| compound | symmetry | theory | remark | result | measured |
|---|---|---|---|---|---|
| RuZr2O6 | Pc, no. 7 | r2SCAN | - | net moment 0.01 μB/atom | - |
| Cd3Hg2Se5 | Cmc2_1, no. 36 | r2SCAN+rVV10 | - | energy of formation -0.52 eV/atom | - |
| AsTeSe | P1, no. 1 | optB86b-vdW | - | volume 28.6 Å³/atom | - |
| (2 1 1) Zn2PtSc surface | Fm-3m, no. 225 | r2SCAN | - | work function 4.07 eV | - |
| CrGa4Co3Sr8As4O12 | P-42m, no. 111 | r2SCAN | - | net moment 0.00 μB/atom | - |
| VAg3O4 | Pnma, no. 62 | HSEsol | - | calculated band gap 2.24 eV | - |
| Ca2Ba3O5 | P3, no. 143 | r2SCAN | - | energy of formation -2.89 eV/atom | - |
| ZnBeSe2O8 | P-4, no. 81 | r2SCAN | - | bulk modulus 25 GPa | - |
| BeMoB | P6_3/mmc, no. 194 | r2SCAN | - | energy of formation -0.41 eV/atom | - |
| Ni3Ti2As4 | C2/m, no. 12 | r2SCAN+rVV10 | - | energy of formation -0.62 eV/atom | - |
| ZrCu2GeO6 | I4/mmm, no. 139 | r2SCAN | - | volume 12.3 Å³/atom | - |
| TiZnBi2O6 | P312, no. 149 | G₀W₀@r2SCAN (with r2SCAN's spin-orbit coupling added) | - | calculated least direct gap by G0W0 with spin-orbit coupling 3.48 eV; calculated excess of the least direct gap over the band gap by G0W0 with spin-orbit coupling 0.41 eV | - |
| Ti4O3N2 | Pmmm, no. 47 | r2SCAN | - | energy of formation -2.61 eV/atom | - |
| Ti6NH | P-31c, no. 163 | r2SCAN+DMFT at 600 K with a fixed double counting | - | magnetic ions' share of the states at the poorer edge of the gap by DMFT, taken as 0 if there is no gap or a wide band sets it 0.00 % | - |
| V2FeIr | Cmcm | r2SCAN | - | density 11.12 g/cm³; cohesive energy 5.55 eV/atom | - |
| MoTiZn2N4 | P6_3mc, no. 186 | r2SCAN | - | volume 10.5 Å³/atom | - |
| GeIr2O5 | P21/c | r2SCAN | - | net moment 0.00 μB/atom | - |
| (0001) Ca5P3 surface | P6_3/mcm, no. 193 | r2SCAN+rVV10 | - | surface energy 0.77 J/m2 | - |
| Sc4Se5 | C2/m, no. 12 | r2SCAN+rVV10 | - | energy of formation -1.95 eV/atom | - |
| Zr2Te5 | C2/m, no. 12 | r2SCAN+rVV10 | - | energy of formation -0.90 eV/atom | - |
| In7Ge3 | P2/m, no. 10 | r2SCAN | - | energy of formation 0.02 eV/atom | - |
| Cd2CaP2 | P-3m1, no. 164 | r2SCAN | - | volume 22.4 Å³/atom | volume = 22.28 Å³/atom (diffraction) |
| CaIrO3-type Fe2O3 | - | r2SCAN+U | - | density 5.55 g/cm³; energy above competing phases 176 meV/atom | Fe2O3 (hematite, R-3c): density = 5.25 g/cm³ |
| TiGa2S4 | P-3m1, no. 164 | r2SCAN+rVV10 | the magnetic order is undecided | net moment 0.00 μB/atom | - |
| Cs4SiBr3 | P-42m | HSE06 | - | calculated least direct gap 1.89 eV | - |
| Fe4SiCl12F4 | F-43m, no. 216 | r2SCAN+U+rVV10 | - | bulk modulus 36 GPa | - |
| MnSi2 | Fddd, no. 70 | r2SCAN+rVV10 | - | net moment 0.00 μB/atom | - |
| AuFeSr2S4 | Pmc2_1, no. 26 | r2SCAN | - | density 4.48 g/cm³; energy above competing phases 49 meV/atom; cohesive energy 4.32 eV/atom | - |
| Cu2LiRbCl4 | I222, no. 23 | r2SCAN+rVV10 | - | energy of formation -1.40 eV/atom | - |
| SrBiNbO5 | P21/c | r2SCAN | - | net moment 0.00 μB/atom | - |
| MoLuGe | Cmcm, no. 63 | r2SCAN | - | energy of formation -0.41 eV/atom | - |
| BaInAlSi | I41 | r2SCAN | - | net moment 0.00 μB/atom | - |